Computed values

Crystal & Symmetry & Method & Cell volume per atom [Å^3/atom] & measured \\
\hline
LaIr$_2$ & Fd$\bar{3}$m & vdW-DF-cx & 18.7 & volume 18.92 Å³/atom (diffraction) \\